{"formula": "(010)-oriented monoclinic ordered PtGe₀.₅Si₀.₅ surface", "sg": "P2₁/m, #11", "case": "3.6 Å slab", "xc": "PBEsol", "density of states within about 0.2 eV of the Fermi energy [states/eV per atom]": 0.632}
{"formula": "(010)-oriented monoclinic GeSi₄C surface", "sg": "Cm, #8", "case": "3.6 Å slab", "xc": "PBEsol", "electron affinity [eV]": 4.32}
{"formula": "tetragonal ordered NaTa₀.₅Nb₀.₅O₃", "sg": "P4/m, #83", "xc": "PBEsol", "modulus of rigidity (Hill average) [GPa]": 111.3, "VRH Young's modulus [GPa]": 264.1, "highest phonon frequency at q = 0 for the cell used in the calculation [cm-1]": 889.9}
{"formula": "trigonal ordered GaTe₀.₅Se₀.₅", "sg": "P-3m1, #164", "case": "2D form, 3 ML", "xc": "PBE+D3(BJ)", "remark": "doubtful", "electron affinity [eV]": 4.15}
{"formula": "(11-20)-oriented 1T-PtTe₂ surface", "case": "4.1 Å slab", "xc": "PBEsol", "average nearest-neighbour interatomic distance [angstrom]": 2.548, "film thickness (nucleus to nucleus) [angstrom]": 1.832, "minimum distance between any two atoms [angstrom]": 2.548}
{"formula": "monoclinic Sn₂CuAg₅", "sg": "Pm, #6", "case": "gold substitutional on silver (site 3 of 5), 5% Au doping", "xc": "PBE", "density of states within about 0.4 eV of the Fermi energy [states/eV per atom]": 0.264}
{"formula": "orthorhombic ordered Ge₀.₂₅Si₀.₇₅O₂", "sg": "Cmmm, #65", "case": "boron substitutional on silicon (site 2 of 2), 1 out of 6", "xc": "PBE", "substitution energy [eV]": 4.41}
{"formula": "(11-20)-oriented 4H-ZnS surface", "case": "9.6 Å slab", "experiment": "bulk ZnS (4H, P63mc): band gap = 3.85 eV", "xc": "HSE06@PBE", "computed bandgap [eV]": 3.59}
{"formula": "orthorhombic SnCa₂O₄", "sg": "Pbam, #55", "experiment": "bulk modulus = 125 GPa (orthorhombic Pb2PtO4-type, 300 K, high-pressure synchrotron powder XRD)", "xc": "MACE-MPA-0 (machine-learned potential)", "B0 [GPa]": 118}
{"formula": "tetragonal ordered LuSi₂Ta₀.₅Nb₀.₅O₈", "sg": "P-4m2, #115", "xc": "LDA", "remark": "doubtful: it includes the strain energy of another functional's geometry", "E_mix (ref. LuSi₂NbO₈ and LuSi₂TaO₈, both I-4m2) [meV/atom]": 0.054}
{"formula": "monoclinic ordered Sn₀.₂Si₀.₃Ge₀.₅", "sg": "C2, #5", "xc": "GFN1-xTB (tight binding)", "modulus of rigidity (Hill average) [GPa]": 32.46, "VRH Young's modulus [GPa]": 85.01}
{"formula": "Ru2Cu3Al5", "sg": "C2/m", "case": "(110) surface, 11.9 Å film", "xc": "PBEsol", "specific surface energy [J m⁻²]": 1.93}
{"formula": "monoclinic Al₂CuRh", "sg": "C2/m, #12", "xc": "PBEsol", "enthalpy of formation [eV per atom]": -0.45}
{"formula": "monoclinic Al₈TaTi₃", "sg": "Cm, #8", "case": "neutral nitrogen interstitial, relative to the pure elements, supercell of 24 atoms", "xc": "PBEsol", "formation energy [eV]": -1.32}
{"formula": "(11-20)-oriented trigonal AlIn₂AsSb₂ surface", "sg": "P3m1, #156", "case": "4.5 Å slab", "xc": "PBE", "specific surface energy [J m⁻²]": 0.35}
{"formula": "(11-20)-oriented trigonal SnSi₅ surface", "sg": "P3m1, #156", "case": "H-capped slab of thickness 6.0 Å", "xc": "PW91", "VBM depth below vacuum [eV]": 4.92}